Calculations on rhombohedral V6Mo (space group R-3) with MACE-MPA-0 (machine-learned potential) (remark: without LO-TO splitting) yield a highest optical phonon frequency at Γ of 248 cm^-1.

With PBEsol, we obtain for hexagonal CaO (calcium oxide) (space group P63/mmc) (remark: without LO-TO splitting) a highest optical phonon frequency at Γ of 523 cm^-1. When CaO (Fm-3m) is measured, the highest zone-centre phonon is 295 cm⁻¹ (infrared dielectric response).

Calculations on tetragonal TiGeAs (space group P4/nmm) with HSE06 (remark: doubtful: it includes the strain energy of another functional's geometry) yield a formation energy from the elements of -0.6 eV per atom.

With PET-OMAD-S+D3(BJ) (machine-learned potential), we obtain for rhombohedral Bi2SSe2 (space group R-3m) a softest optical mode frequency at q = 0 (negative if unstable) of 43.46 cm^-1.

With PBEsol, we obtain for Be4ZrTi (space group Immm) a bulk elastic modulus of 124 GPa.

With HSEsol, we obtain for cubic MgCuPtAl (space group F-43m) a density of states N(E) averaged over approximately EF ± 0.2 eV of 0.242 states/eV per atom and a ⟨vF⟩ of 12.76 10⁵ m/s.

With PBEsol, we obtain for IrPt2Ag (space group Pmmm) a D_calc of 18.99 g/cm³, a mean NN distance of 2.708 Å, a unit-cell parameter a of 2.745 Å, a lattice constant b of 3.933 Å, a unit-cell edge length c of 5.592 Å and a mean Ag-site bond distance (CN = 12) of 2.795 Å.

Calculations on rhombohedral ordered Sn0.5Ge0.5Se0.5Te0.5 (space group R3m) with HSE06 yield a theoretical VBM–CBM gap of 0.6 eV.